YCu$_{5}$As in P4/mmm, No. 123 by DFT-PBEsol => formation energy per atom 0.11 eV atom⁻¹
Mg2Pd3Sn in P-3m1 by PET-OMAD-S (machine-learned potential) => formation energy per atom -0.71 eV atom⁻¹
TaMo$_{2}$VSi$_{4}$ in Pmm2, No. 25 by PET-MAD-S 1.6 (machine-learned potential) (remark: doubtful: it relaxed to a cell whose proportions differ from the given one's by over 8%; without LO-TO splitting) => highest optical phonon frequency at Γ 409 cm-1
Hf$_{2}$Au$_{3}$Zn in P4mm, No. 99 by DFT-PBEsol => formation energy per atom -0.41 eV atom⁻¹
Pd5Sn7 in I4mm, -4.5% uniaxial strain along [100], other dimensions held by PET-OMat-S (machine-learned potential) => strain energy per atom 19.51 meV per atom, uniaxial normal stress (compression negative) -6.791 GPa
MnAl in P4/mmm, No. 123 by hybrid DFT (HSE06) (remark: doubtful; without LO-TO splitting) => highest optical phonon frequency at Γ 282 cm-1
1T-PdSe$_{2}$, pressure: 20 GPa by DFT-PBEsol => volume change -14.81 %
SrMg$_{2}$TeO$_{6}$ in R-3, No. 148, pressure: 2.5 GPa by optB88-vdW => calculated E$_{g}$ 3.23 eV
LaSc$_{2}$Cu in P4mm, No. 99, using the LaY$_{2}$Cu cell parameters by DFT-PBEsol => calculated E$_{g}$ 0.00 eV
ScPd$_{2}$Mg$_{2}$ in P-3m1, No. 164 by DFT (LDA) => DOS within ~0.2 eV of E$_{F}$ 0.557 states/eV per atom
BaSrPtSi in R3m, No. 160 by DFT-PBEsol => intrinsic resistivity at 300 K 86.8 micro-ohm cm
ordered CsK$_{0.5}$Rb$_{0.5}$Te in P-4m2, No. 115 by B3PW91 (remark: doubtful: it includes the strain energy of another functional's geometry) => alloy formation enthalpy from the F-43m parent compounds CsRbTe and CsKTe 0.516 meV per atom
Ba$_{3}$OS$_{2}$ in P-3m1, No. 164, under uniaxial strain of +2.4% in the [1-100] direction by mBEEF => atomic volume 29.2 A^3/atom
VWO2 in R-3m by AM05 => calculated E$_{g}$ 0.00 eV
KPF$_{6}$ in R-3, No. 148 by MS-B86bl (remark: doubtful) => atomic volume 15.6 A^3/atom; vs expt.: KPF6 (Pa-3): volume 14.32 Å³/atom (diffraction)
ordered Si$_{1.5}$Ge$_{0.5}$C in Cm, No. 8 by DFT (r2SCAN) => unit cell dimension a 5.741 Å, b 3.321 Å, lattice constant c 8.795 Å, density 3.583 g/cm^3, avg. NN distance r$_{NN}$ 1.949 Å, average distance between Ge and its 3 nearest neighbours 2.043 Å
KBa2SbO5 in Immm by DFT (LDA) => atomic volume 16.8 A^3/atom
LuO in P6$_{3}$/mmc, No. 194 by DFT-PBEsol => intrinsic resistivity at 300 K 23.8 micro-ohm cm
CdHg2Te3 in Cmc21 by hybrid DFT (HSE06) => formation energy per atom -0.37 eV atom⁻¹
beta-BeO by hybrid DFT (HSE06) => calculated E$_{g}$ 9.10 eV; vs expt.: BeO (wurtzite, P63mc): band gap 10.6 eV
ZrTiGeS6 in P3m1 by rVV10 => lowest ω$_{opt}$(Γ) (< 0 if imaginary) 26.82 cm-1
B2 TiRu in Pm-3m, -3% uniaxial strain along [111] by DFT (LDA) => atomic volume 13.7 A^3/atom; vs expt.: unstrained TiRu (Pm-3m): volume 14.42 Å³/atom (diffraction)
Zn$_{2}$Al$_{3}$ in R-3m, No. 166 by DFT-PBEsol (remark: without LO-TO splitting) => highest optical phonon frequency at Γ 278 cm-1
CuAgMnSbS$_{4}$ in I-4, No. 82 by DFT (r2SCAN) => calculated E$_{g}$ 0.00 eV
Fe$_{2}$RuCd$_{3}$ in P4/mmm, No. 123 by DFT (r2SCAN) => atomic volume 16.5 A^3/atom
antiperovskite La$_{3}$InO, under uniaxial strain of +2.25% in the [110] direction by SevenNet-l3i5 (machine-learned potential) => strain energy per atom 1.900 meV per atom, uniaxial normal stress (compression negative) 1.002 GPa
half-Heusler TiPtGe, (001) biaxial strain, ε = +0.8% by PET-OMat-S (machine-learned potential) (remark: without LO-TO splitting) => highest optical phonon frequency at Γ 235 cm-1
BaCrF$_{6}$ in R-3m, No. 166, (0001) biaxial strain, ε = +1% by MACE-MPA-0 (machine-learned potential) => atomic volume 15.4 A^3/atom; vs expt.: unstrained BaCrF6 (R-3m): volume 13.83 Å³/atom (diffraction)
K$_{2}$TeBr$_{4}$I$_{2}$ in C2/m, No. 12 by DFT-PBEsol => harmonic average of the effective mass of holes over crystal directions 1.025 m_e, isotropic shear modulus μ (Hill approximation) 3.30 GPa, Young's modulus E in the Hill approximation 8.99 GPa, Hill-averaged Poisson ratio 0.363, longitudinal wave speed c$_{L}$ in a polycrystal 1.964 km/s
SrLaAgGe in F-43m by DFT-PBEsol (remark: without LO-TO splitting) => highest optical phonon frequency at Γ 136 cm-1
Al7P2Bi3Sb2 in R3m by B3PW91 => calculated E$_{g}$ 0.57 eV
ordered Ga$_{0.5}$Al$_{0.5}$N in P-4m2, No. 115, pressure: 7.5 GPa by DFT (r2SCAN) (remark: without LO-TO splitting) => highest optical phonon frequency at Γ 821 cm-1